Simulation summary

We ran MEAM (force field) on Mn2FeNi [P4/mmm, #123] and found that its volume per atom is 11.9 Å³ per atom. We ran r²SCAN on Co6PtNi [P-6m2, #187] and found that its DOS within ~0.2 eV of EF is 0.529 states/eV per atom, its near-EF spin polarization is -50.63 % and its maximum atom-resolved spin moment is 1.901 μ_B. When ScSbSeTe2 [Imm2, #44] is calculated with r²SCAN, the DOS within ~0.2 eV of EF is 0.636 states/eV per atom. When CsLaNF [R3m] (-3% uniaxial strain along [11-20]) is calculated with PBE+D3(BJ), the energy difference ΔE with respect to the unstrained lattice is 5.854 meV/atom and the σ (uniaxial, tension positive) is -2.801 GPa. We ran PBEsol on Y3TiO6 [P-62m, #189] (+2% isotropic strain within the (0001) plane) and found that its magnetic moment per atom is 0.08 μ_B/atom. When CsTaS3 [P63mc, #186] (+2% isotropic strain within the (0001) plane) is calculated with HSE06@PBE, the computed Eg (direct) is 1.336 eV. We ran LDA on Zr2CSi [Pmm2] (remark: doubtful) and found that its DOS within ~0.2 eV of EF is 0.351 states/eV per atom. We ran GFN1-xTB (tight binding) on 3C-silicon carbide (+3% uniaxial strain parallel to [110]) and found that its average electron effective mass is 0.44 m₀. When unstrained SiC (3C, F-43m) is measured, the electron mass is 0.32 m_e (conductivity). We ran PET-OMat-S (machine-learned potential) on indium bismuthide [F-43m, #216] (-2.4% isotropic strain within the (110) plane) and found that its volume per atom is 39.3 Å³ per atom. In the lab, unstrained InBi (P4/nmm) shows a volume of 29.88 Å³/atom (diffraction). We ran r²SCAN on pyrochlore indium germanate and found that its average electron effective mass is 0.22 m₀. We ran SevenNet-0 (machine-learned potential) on CdHgSTe [P4/mmm, #123] (under 1.5 GPa) and found that its volume per atom is 25.1 Å³ per atom. When GaIn3PSb2As [Pm, #6] is calculated with r²SCAN, the volume per atom is 29.4 Å³ per atom. We ran PBE+U on CdFeZnF6 [Cc] and found that its volume per atom is 13.6 Å³ per atom. When Al2SiO5 [Pnnm] (+4.5% uniaxial strain along [001]) is calculated with rigid-ion Morse (force field), the energy difference ΔE with respect to the unstrained lattice is 16.05 meV/atom and the σ (uniaxial, tension positive) is 10.58 GPa. When calcium zirconate [P4mm, #99] is calculated with r²SCAN+rVV10, the directionally averaged hole effective mass (harmonic mean) is 1.608 m₀. We ran PBEsol on Ti7IrSi8 [Pm, #6] (+0.5% isotropic strain within the (001) plane) and found that its volume per atom is 14.4 Å³ per atom. We ran PBE on hafnium oxide [Pca21, #29] (remark: doubtful: it includes the strain energy of another functional's geometry) and found that its ΔEf is -3.59 eV/atom. Experiment gives HfO2 (monoclinic, P21/c) a formation enthalpy of -1144.7 kJ/mol, or -3.9547 eV/atom (298 K). We ran PET-MAD-S 1.6 (machine-learned potential) on KAgSiF6 [F-43m, #216] and found that its volume per atom is 15.4 Å³ per atom. We ran GW (G₀W₀@PBE) on cubic LaAlO3 [Pm-3m] (+2% uniaxial strain along [001]) and found that its computed Eg (direct) is 4.707 eV. Experiment gives unstrained LaAlO3 (R-3c) a band gap of 5.6 eV (single crystal, optical measurement). We ran GFN1-xTB (tight binding) on AlB3N3P [Imm2, #44] (under 6 GPa) and found that its volume per atom is 10.0 Å³ per atom. We ran MACE-MPA-0 (machine-learned potential) on NaLiTa2Se6 [Cmmm] and found that its volume per atom is 24.0 Å³ per atom. We ran PBEsol on α-Fe2O3 [R-3c] (spins alternating (10-10) planes) and found that its magnetic moment per atom is 0.00 μ_B/atom. When Fe2O3 (α (hematite), R-3c) is measured, the saturation moment per atom is 0.002 μB (in a saturating field, along perpendicular to [111], weak ferromagnetic moment of canted antiferromagnet). When Ta2NbWO8 [C2/m, #12] is calculated with PET-OMat-S (machine-learned potential) (remark: without LO-TO splitting), the top zone-centre optical mode is 678 cm⁻¹. We ran HSE06 on lanthanum copper oxyselenide [P4/nmm, #129] (+2% axial strain along [100] at fixed cross-section) and found that its computed Eg (direct) is 2.640 eV. When unstrained LaCuOSe (ZrCuSiAs type, P4/nmm) is measured, the band gap is 2.8 eV.